First-principles data

With r²SCAN, we obtain for Ca2HfTiO6 (P21/c) (remark: without LO-TO splitting) a highest optical phonon frequency at Γ of 802 cm^-1.

Calculations on Ti2SnO6 (No. 162) with r²SCAN (remark: has imaginary modes; without LO-TO splitting) yield a highest optical phonon frequency at Γ of 743 cm^-1.

Calculations on ErCuS2 (No. 62) with r²SCAN (remark: without LO-TO splitting) yield a highest optical phonon frequency at Γ of 370 cm^-1.

Calculations on K2C3O3N3H (No. 63) with r²SCAN (remark: without LO-TO splitting) yield a highest optical phonon frequency at Γ of 3356 cm^-1.

With r²SCAN, we obtain for Cu4O(SeO3)3 (No. 2) (remark: without LO-TO splitting) a highest optical phonon frequency at Γ of 828 cm^-1.

With r2SCAN+rVV10, we obtain for MgGaAlSe4 (I-4) (remark: without LO-TO splitting) a highest optical phonon frequency at Γ of 369 cm^-1.

Calculations on Ag3BiF8 (P2) with r²SCAN (remark: has imaginary modes; without LO-TO splitting) yield a highest optical phonon frequency at Γ of 437 cm^-1.

Calculations on Cs3SnF7 (No. 127) with r²SCAN (remark: has imaginary modes; without LO-TO splitting) yield a highest optical phonon frequency at Γ of 569 cm^-1.

With r²SCAN, we obtain for Zr3Pd4Bi2Sb2 (I-42m) (remark: without LO-TO splitting) a highest optical phonon frequency at Γ of 208 cm^-1.

With r2SCAN+rVV10, we obtain for (NH4)2B12H12 (No. 202) (remark: has imaginary modes; without LO-TO splitting) a highest optical phonon frequency at Γ of 3405 cm^-1.

With r2SCAN+U, we obtain for Rb2LiVCl6 (No. 12) (remark: without LO-TO splitting) a highest optical phonon frequency at Γ of 359 cm^-1.

Calculations on Tl2Sn2S5 (No. 15) with r2SCAN+rVV10 (remark: without LO-TO splitting) yield a highest optical phonon frequency at Γ of 350 cm^-1.

With r²SCAN, we obtain for MgAl10O16 (No. 160) (remark: without LO-TO splitting) a highest optical phonon frequency at Γ of 894 cm^-1.

Calculations on NdCrOSe2 (No. 12) with r²SCAN (remark: without LO-TO splitting) yield a highest optical phonon frequency at Γ of 515 cm^-1.

With r²SCAN, we obtain for Ca3CuRhO6 (C2/c) (remark: without LO-TO splitting) a highest optical phonon frequency at Γ of 642 cm^-1.

Calculations on spinel Y2CdS4 with r2SCAN+rVV10 (remark: without LO-TO splitting) yield a highest optical phonon frequency at Γ of 341 cm^-1.

With r2SCAN+rVV10, we obtain for Sr2ZnSbP (No. 11) (remark: without LO-TO splitting) a highest optical phonon frequency at Γ of 373 cm^-1.

With r²SCAN, we obtain for ilmenite-type LiTaO3 (remark: without LO-TO splitting) a highest optical phonon frequency at Γ of 793 cm^-1.

With r²SCAN, we obtain for Hf3Ge2 (No. 127) (remark: without LO-TO splitting) a highest optical phonon frequency at Γ of 240 cm^-1.

Calculations on BiRhTiO6 (No. 149) with r²SCAN (remark: without LO-TO splitting) yield a highest optical phonon frequency at Γ of 645 cm^-1.

Calculations on SrMn6O11 (No. 36) with r2SCAN+U (remark: without LO-TO splitting) yield a highest optical phonon frequency at Γ of 679 cm^-1.

With r2SCAN+rVV10, we obtain for VSe3 (No. 11) (remark: without LO-TO splitting) a highest optical phonon frequency at Γ of 342 cm^-1.

With r²SCAN, we obtain for AgCuPdF6 (P42nm) (remark: without LO-TO splitting) a highest optical phonon frequency at Γ of 438 cm^-1.

With r2SCAN+rVV10, we obtain for Na2Sn(OH)6 (R-3) (remark: has imaginary modes; without LO-TO splitting) a highest optical phonon frequency at Γ of 3751 cm^-1.

With r2SCAN+U, we obtain for MgCrV(PO4)2F2 (P-1) (remark: without LO-TO splitting) a highest optical phonon frequency at Γ of 1139 cm^-1.

Calculations on KCu3Te2 (C2/m) with r²SCAN (remark: without LO-TO splitting) yield a highest optical phonon frequency at Γ of 214 cm^-1.

Calculations on Ba2Mn3As2O2 (No. 139) with r²SCAN (remark: without LO-TO splitting) yield a highest optical phonon frequency at Γ of 397 cm^-1.

Calculations on BaCuS3 (P21) with r2SCAN+rVV10 (remark: without LO-TO splitting) yield a highest optical phonon frequency at Γ of 484 cm^-1.

With r²SCAN, we obtain for GeSiO4 (No. 152) (remark: without LO-TO splitting) a highest optical phonon frequency at Γ of 1121 cm^-1.

Calculations on orthorhombic perovskite CaIrO3 with r²SCAN (remark: without LO-TO splitting) yield a highest optical phonon frequency at Γ of 613 cm^-1. Experimentally, CaIrO3 (Cmcm) has a highest zone-centre phonon of 712 cm⁻¹ (powder, Raman spectroscopy).

With r2SCAN+rVV10, we obtain for Rb2AgPS4 (No. 2) (remark: without LO-TO splitting) a highest optical phonon frequency at Γ of 574 cm^-1.

With r2SCAN+U, we obtain for SnWF5 (No. 15) (remark: has imaginary modes; without LO-TO splitting) a highest optical phonon frequency at Γ of 575 cm^-1.